DFT results

When tetragonal Li2SrSnTe4 [I-42m, #121] is calculated with r2SCAN+D3(BJ)-ATM (remark: doubtful), the mean electronic relative permittivity is 6.719 and the long-wavelength refractive index (mean over directions) is 2.592.

When triclinic CaPtSe6 [P-1, #2] is calculated with r²SCAN (remark: doubtful), the mean electronic relative permittivity is 7.829 and the long-wavelength refractive index (mean over directions) is 2.798.

We ran r2SCAN+D3(BJ)-ATM on rhombohedral Mg3Zn2S3Se2 [R3m, #160] and found that its mean electronic relative permittivity is 4.687, its long-wavelength refractive index (mean over directions) is 2.165 and its birefringence (extraordinary less ordinary index) is -0.066.

When monoclinic CsRb3AuI2Cl [Pm, #6] is calculated with GGA-PBEsol, the mean electronic relative permittivity is 3.012 and the long-wavelength refractive index (mean over directions) is 1.735.

We ran GGA-PBEsol on ilmenite-type MgGeO3 [R-3, #148] and found that its mean electronic relative permittivity is 3.673, its long-wavelength refractive index (mean over directions) is 1.917 and its birefringence (extraordinary less ordinary index) is -0.091. In experiments on MgGeO3 (phase not stated), the refractive index is 1.741 (at 589 nm, least principal value).

When monoclinic CaBi2S2O2 [Cm, #8] is calculated with r2SCAN+D4, the mean electronic relative permittivity is 5.850 and the long-wavelength refractive index (mean over directions) is 2.419.

We ran r²SCAN on monoclinic Pb3S2Cl2 [C2/m, #12] and found that its mean electronic relative permittivity is 5.995 and its long-wavelength refractive index (mean over directions) is 2.448.

When CsAcS2 [R-3m] is calculated with GGA-PBEsol, the mean electronic relative permittivity is 4.639, the long-wavelength refractive index (mean over directions) is 2.154 and the birefringence (extraordinary less ordinary index) is -0.168.

When CuGaC4P4 [P-43m] is calculated with LDA, the mean electronic relative permittivity is 3.769, the long-wavelength refractive index (mean over directions) is 1.941 and the birefringence (extraordinary less ordinary index) is 0.000.

We ran GGA-PBEsol on hexagonal CaGaAsO [P6_3mc, #186] (remark: doubtful: two programs disagree under PBEsol) and found that its mean electronic relative permittivity is 7.956, its long-wavelength refractive index (mean over directions) is 2.821 and its birefringence (extraordinary less ordinary index) is -0.667.

We ran r2SCAN+D3(BJ) on Sr2As2O2Te3 [C2/m] (remark: doubtful) and found that its mean electronic relative permittivity is 16.26 and its long-wavelength refractive index (mean over directions) is 4.032.

When orthorhombic Sr2HfS4 [Pbam, #55] (-1% uniaxial strain along [010]) is calculated with GGA-PBEsol (remark: doubtful), the mean electronic relative permittivity is 6.299 and the long-wavelength refractive index (mean over directions) is 2.510.

When rhombohedral Ba3La2Y2O9 [R3, #146] is calculated with GGA-PBEsol, the mean electronic relative permittivity is 4.301, the long-wavelength refractive index (mean over directions) is 2.074 and the birefringence (extraordinary less ordinary index) is 0.026.

We ran r²SCAN on tetragonal AgTlSiSe4 [I-4, #82] (remark: doubtful) and found that its mean electronic relative permittivity is 8.998 and its long-wavelength refractive index (mean over directions) is 3.000.

We ran GGA-PBEsol on trigonal AlSbO4 [P3_121, #152] (on the lattice of AlAsO4) and found that its mean electronic relative permittivity is 3.301, its long-wavelength refractive index (mean over directions) is 1.817 and its birefringence (extraordinary less ordinary index) is 0.017.

When SrCaTi2N4 [P4mm] is calculated with GGA-PBEsol (remark: doubtful), the mean electronic relative permittivity is 8.922 and the long-wavelength refractive index (mean over directions) is 2.987.

When vacancy-ordered double perovskite Cs2TeI6 is calculated with LDA, the mean electronic relative permittivity is 5.353, the long-wavelength refractive index (mean over directions) is 2.314 and the birefringence (extraordinary less ordinary index) is 0.000.

When rhombohedral Mg2CdZn2Se5 [R3m, #160] (+1% biaxial strain in the (0001) plane) is calculated with GGA-PBEsol (remark: doubtful), the mean electronic relative permittivity is 6.398 and the long-wavelength refractive index (mean over directions) is 2.530.

We ran AK13 on Ag2Al2Se3Te [C2] and found that its mean electronic relative permittivity is 5.639 and its long-wavelength refractive index (mean over directions) is 2.375.

When K2CaI3Br [Cm] is calculated with r²SCAN, the mean electronic relative permittivity is 3.099 and the long-wavelength refractive index (mean over directions) is 1.760.

When tetragonal Cs2MgCl4 [I4/mmm, #139] is calculated with BLYP+D3(BJ), the mean electronic relative permittivity is 2.693, the long-wavelength refractive index (mean over directions) is 1.641 and the birefringence (extraordinary less ordinary index) is -0.011.

We ran r²SCAN on trigonal ScTlSnBr6 [P312, #149] (+1.5% uniaxial strain along [1-100]) and found that its mean electronic relative permittivity is 4.139 and its long-wavelength refractive index (mean over directions) is 2.034.

We ran r2SCAN+D3(BJ) on hexagonal RbInPH [P6_3mc, #186] and found that its mean electronic relative permittivity is 5.866 and its long-wavelength refractive index (mean over directions) is 2.422.

We ran r²SCAN on tetragonal SrCaW2O8 [I-4, #82] and found that its mean electronic relative permittivity is 3.466, its long-wavelength refractive index (mean over directions) is 1.862 and its birefringence (extraordinary less ordinary index) is 0.010.

When Rb2HgGeSe4 [I-4] is calculated with r2SCAN+D3(BJ), the mean electronic relative permittivity is 5.521 and the long-wavelength refractive index (mean over directions) is 2.350.

We ran EV93 on orthorhombic ZnV2O6 [Amm2, #38] (+2% biaxial strain in the (001) plane, other dimensions held) and found that its mean electronic relative permittivity is 3.884 and its long-wavelength refractive index (mean over directions) is 1.971.

We ran GGA-PBEsol on tetragonal Al2AsSb [I-42d, #122] (remark: doubtful) and found that its mean electronic relative permittivity is 10.95 and its long-wavelength refractive index (mean over directions) is 3.309.

We ran r2SCAN+D3(BJ)-ATM on alpha-PbO2-type GeO2 [Pbcn] and found that its mean electronic relative permittivity is 4.087 and its long-wavelength refractive index (mean over directions) is 2.022. Measurements on GeO2 (P42/mnm) find an electronic permittivity of 4.1 (in the basal plane). Measurements on GeO2 (crystalline, 4-coordinated Ge, P3121) find a refractive index of 1.708 (at 589 nm, mean over crystal directions if anisotropic).

When Ag2Al2STeSe2 [C2] (-1% biaxial strain in the (001) plane) is calculated with GGA-PBEsol (remark: doubtful), the mean electronic relative permittivity is 7.580 and the long-wavelength refractive index (mean over directions) is 2.753.

When monoclinic RbTaSI4 [C2, #5] is calculated with GGA-PBEsol, the mean electronic relative permittivity is 6.323 and the long-wavelength refractive index (mean over directions) is 2.514.

We ran r2SCAN+D3(BJ) on rhombohedral La6MoO12 [R-3, #148] (+0.75% biaxial strain in the (10-10) plane) and found that its mean electronic relative permittivity is 4.564 and its long-wavelength refractive index (mean over directions) is 2.136.

When trigonal TlCu3S2 [P-3m1, #164] is calculated with GGA-PBEsol (remark: doubtful), the mean electronic relative permittivity is 9.210, the mean lattice thermal conductivity at 300 K is 0.928 W/(m K), the lattice thermal conductivity across the c axis at 300 K is 1.176 W/(m K), the lattice thermal conductivity along the c axis at 300 K is 0.431 W/(m K), the mean lattice thermal conductivity at 300 K with a single isotope of each element is 0.930 W/(m K) and the long-wavelength refractive index (mean over directions) is 3.035.